Calculated properties

With DFT (r2SCAN), we obtain for NaTlS2 (P63/mmc, #194) an electronic part of the relative permittivity at the r²SCAN level of 6.78. Calculations on LiYHfO4 (I-4m2, #119) with hybrid DFT (HSE06) yield a calculated minimum direct band gap of 5.98 eV, a theoretical density of 6.06 g/cm³ and a formation energy ΔEcp relative to the most competing phases of 114 meV/atom. With DFT (r2SCAN), we obtain for GdPd (Pm-3m, #221) an E_f of -0.80 eV atom⁻¹. Experiment gives GdPd (Cmcm) a formation enthalpy of -165 kJ/mol (by direct synthesis calorimetry). Calculations on NaH3F4 (P6322, #182) with hybrid DFT (HSE06) yield a calculated minimum direct band gap of 9.58 eV. Calculations on Cs2NaInSb2 (Ibam, #72) with DFT-PBE yield a V/N of 40.8 A^3/atom. With DFT (r2SCAN), we obtain for Ca4EuO5 (P4/nmm, #129) (species: O2) an O2 release energy of 12.12 eV per molecule and a relative mass loss Δm/m0 for the first O2 release step of 4.1 %. Calculations on CuFeF6 (R-3, #148) with DFT-PBE yield a V/N of 13.5 A^3/atom. Calculations on Ag6V2O7 (R-3, #148) with r2SCAN+rVV10 yield an E_f of -1.23 eV atom⁻¹. With DFT-PBE, we obtain for rhombohedral BiAlO3 (R3c) a V/N of 11.4 A^3/atom. Calculations on SiB2O5 (P1, #1) with DFT (r2SCAN) yield an E_f of -2.69 eV atom⁻¹. Calculations on calcium heptafluorotantalate (Imma, #74) with hybrid DFT (HSE06) yield a calculated VBM–CBM gap of 7.04 eV. With r2SCAN+rVV10, we obtain for NaMg2InSe4 (R-3m, #166) a magnetic moment of 0.00 Bohr magnetons per atom. Calculations on MnHfO3 (Cmcm, #63) with r2SCAN+U yield a magnetic moment of 0.00 Bohr magnetons per atom. With DFT (r2SCAN), we obtain for SrMnSbAs (Imm2, #44) an E_f of -0.88 eV atom⁻¹. Calculations on ReCo2Pd2 (P63/mmc, #194) (double counting: fixed, kelvin: 600) with PBEsol+DMFT at 600 K with a fixed double counting yield a smaller of the magnetic-ion shares of the valence and conduction band edge states in DMFT, taken as 0 when no gap exists or a wide band sets it of 0.0 %. With DFT (r2SCAN), we obtain for Na5Pu3O12 (R3, #146) a theoretical density of 6.23 g/cm³, a formation energy ΔEcp relative to the most competing phases of 15 meV/atom and a cohesive energy per atom of 4.88 eV atom⁻¹.